Compound; Functional; Incompressibility [GPa]; measured
geikielite (magnesium metatitanate); MS2; 180; bulk modulus = 161 GPa (single crystal, high-pressure single-crystal X-ray diffraction)